C4H4ClN3 (P21/c)
functional: r²SCAN+rVV10 shifted to the HSE06 gap
static refractive index n(0): 1.77
high-frequency dielectric constant: 3.13
refractive index at 589 nm: 1.81
Δn(λ → ∞): 0.407
birefringence value (Δn) at λ = 589 nm: 0.456
Abbe number: 24

Ta3SeBr4Cl3 (P3m1)
functional: r²SCAN+rVV10 shifted to the HSE06 gap
static refractive index n(0): 2.52
high-frequency dielectric constant: 6.37
refractive index at 589 nm: 2.30
Δn(λ → ∞): 0.370
birefringence value (Δn) at λ = 589 nm: 0.226
energy at which direct absorption first reaches 1 per micrometre: 1.64 eV

KHgBr2Cl (P21/m)
functional: r²SCAN+rVV10 shifted to the HSE06 gap
static refractive index n(0): 1.87
high-frequency dielectric constant: 3.49
refractive index at 589 nm: 1.92
Δn(λ → ∞): 0.158
birefringence value (Δn) at λ = 589 nm: 0.175
Abbe number: 20

BeAlH5 (P21)
functional: r²SCAN shifted to the HSE06 gap
static refractive index n(0): 1.81
high-frequency dielectric constant: 3.26
refractive index at 589 nm: 1.84
Δn(λ → ∞): 0.040
birefringence value (Δn) at λ = 589 nm: 0.045
Abbe number: 31

PuK3Br7 (Cm)
functional: r²SCAN+rVV10 shifted to the HSE06 gap
static refractive index n(0): 1.94
high-frequency dielectric constant: 3.75
Δn(λ → ∞): 0.176
birefringence value (Δn) at λ = 589 nm: 1.297
energy at which direct absorption first reaches 1 per micrometre: 1.21 eV
calculated onset energy in excess of the band gap E_g: 0.10 eV

VCu3Te2Se2 (Cmm2)
functional: r²SCAN shifted to the HSE06 gap
static refractive index n(0): 3.10
high-frequency dielectric constant: 9.60
refractive index at 589 nm: 4.49
Δn(λ → ∞): 0.151
birefringence value (Δn) at λ = 589 nm: 0.241
energy at which direct absorption first reaches 1 per micrometre: 1.79 eV

GaAcBaS4 (P21/m)
functional: r²SCAN+rVV10 shifted to the HSE06 gap
static refractive index n(0): 2.28
high-frequency dielectric constant: 5.21
refractive index at 589 nm: 2.37
Δn(λ → ∞): 0.063
birefringence value (Δn) at λ = 589 nm: 0.065
Abbe number: 19

C9H15N3O (P-1)
functional: r²SCAN+rVV10 shifted to the HSE06 gap
static refractive index n(0): 1.70
high-frequency dielectric constant: 2.89
refractive index at 589 nm: 1.73
Δn(λ → ∞): 0.284
birefringence value (Δn) at λ = 589 nm: 0.321
Abbe number: 30

AlNd3S6 (Cmc21)
functional: r²SCAN+rVV10 shifted to the HSE06 gap
static refractive index n(0): 2.39
high-frequency dielectric constant: 5.70
refractive index at 589 nm: 2.51
Δn(λ → ∞): 0.050
birefringence value (Δn) at λ = 589 nm: 0.065
Abbe number: 14

Mo4ThRb4O16 (C2/c)
functional: r²SCAN shifted to the HSE06 gap
static refractive index n(0): 1.86
high-frequency dielectric constant: 3.47
refractive index at 589 nm: 1.90
Δn(λ → ∞): 0.015
birefringence value (Δn) at λ = 589 nm: 0.016
Abbe number: 32

laurionite (lead hydroxide chloride)
functional: r²SCAN shifted to the HSE06 gap
static refractive index n(0): 2.05
high-frequency dielectric constant: 4.21
refractive index at 589 nm: 2.11
Δn(λ → ∞): 0.053
birefringence value (Δn) at λ = 589 nm: 0.064
Abbe number: 23

Ru2CoSr3O9 (P-3m1)
functional: r²SCAN+U shifted to the HSE06 gap
static refractive index n(0): 2.71
high-frequency dielectric constant: 7.33
refractive index at 589 nm: 3.62
Δn(λ → ∞): 0.012
birefringence value (Δn) at λ = 589 nm: 0.032
energy at which direct absorption first reaches 1 per micrometre: 1.94 eV

NpBa2LiO6 (C2/m)
functional: r²SCAN shifted to the HSE06 gap
static refractive index n(0): 2.05
high-frequency dielectric constant: 4.20
refractive index at 589 nm: 2.11
Δn(λ → ∞): 0.005
birefringence value (Δn) at λ = 589 nm: 0.005
Abbe number: 23

PuKO2 (R-3m)
functional: r²SCAN shifted to the HSE06 gap
static refractive index n(0): 2.19
high-frequency dielectric constant: 4.79
refractive index at 589 nm: 2.78
Δn(λ → ∞): 0.395
birefringence value (Δn) at λ = 589 nm: 1.481
energy at which direct absorption first reaches 1 per micrometre: 1.75 eV

Li4NCl (R-3m)
functional: r²SCAN shifted to the HSE06 gap
static refractive index n(0): 1.90
high-frequency dielectric constant: 3.61
refractive index at 589 nm: 1.98
Δn(λ → ∞): 0.045
birefringence value (Δn) at λ = 589 nm: 0.036
Abbe number: 14

Sr2GaSbO6 (I4/m)
functional: r²SCAN shifted to the HSE06 gap
static refractive index n(0): 1.93
high-frequency dielectric constant: 3.72
refractive index at 589 nm: 1.96
Δn(λ → ∞): 0.005
birefringence value (Δn) at λ = 589 nm: 0.004
Abbe number: 34

SrBi2O3(TeO3) (R3)
functional: r²SCAN shifted to the HSE06 gap
static refractive index n(0): 2.17
high-frequency dielectric constant: 4.71
refractive index at 589 nm: 2.26
Δn(λ → ∞): 0.130
birefringence value (Δn) at λ = 589 nm: 0.148
Abbe number: 17

ordered In0.5Ga0.25Al0.25Te (C2)
functional: r²SCAN+rVV10 shifted to the HSE06 gap
static refractive index n(0): 3.75
high-frequency dielectric constant: 14.1
refractive index at 589 nm: 3.89
Δn(λ → ∞): 1.061
birefringence value (Δn) at λ = 589 nm: 0.448
energy at which direct absorption first reaches 1 per micrometre: 0.95 eV

BiVO4 (BVO) (C2)
functional: r²SCAN shifted to the HSE06 gap
static refractive index n(0): 2.12
high-frequency dielectric constant: 4.51
refractive index at 589 nm: 2.19
Δn(λ → ∞): 0.197
birefringence value (Δn) at λ = 589 nm: 0.219
Abbe number: 23
measured: BiVO4 (phase not stated): refractive index = 2.45 (single crystal, at 670 nm, mean refractive index)

BaV3B4O12 (P1)
functional: r²SCAN+U shifted to the HSE06 gap
static refractive index n(0): 2.27
high-frequency dielectric constant: 5.16
refractive index at 589 nm: 1.57
Δn(λ → ∞): 0.299
birefringence value (Δn) at λ = 589 nm: 0.632
energy at which direct absorption first reaches 1 per micrometre: 1.30 eV

Na2ZnU2(C2O4)6·4H2O (P-1)
functional: r²SCAN+U shifted to the HSE06 gap
static refractive index n(0): 1.67
high-frequency dielectric constant: 2.78
refractive index at 589 nm: 1.69
Δn(λ → ∞): 0.074
birefringence value (Δn) at λ = 589 nm: 0.084
Abbe number: 36

TlAg2GaF6 (R-3)
functional: r²SCAN shifted to the HSE06 gap
static refractive index n(0): 1.72
high-frequency dielectric constant: 2.97
refractive index at 589 nm: 1.76
Δn(λ → ∞): 0.030
birefringence value (Δn) at λ = 589 nm: 0.039
Abbe number: 29

C14H8ClCuN4 (P2/c)
functional: r²SCAN+rVV10 shifted to the HSE06 gap
static refractive index n(0): 2.06
high-frequency dielectric constant: 4.26
refractive index at 589 nm: 2.31
Δn(λ → ∞): 0.678
birefringence value (Δn) at λ = 589 nm: 1.154
energy at which direct absorption first reaches 1 per micrometre: 1.82 eV

BiFeO3 (BFO) (R-3)
functional: r²SCAN+U shifted to the HSE06 gap
static refractive index n(0): 2.18
high-frequency dielectric constant: 4.77
refractive index at 589 nm: 2.29
Δn(λ → ∞): 0.132
birefringence value (Δn) at λ = 589 nm: 0.153
Abbe number: 14
measured: BiFeO3 (rhombohedral perovskite, R3c): refractive index = 2.6 (at 445 nm, 298 K, approximate peak value, sol-gel film on Si, trace Bi2Fe4O9, spectroscopic ellipsometry); BiFeO3 (R3c): size of the birefringence = 0.34 (at 550 nm, optically negative, 297 K, retardation measured on an oblique cut)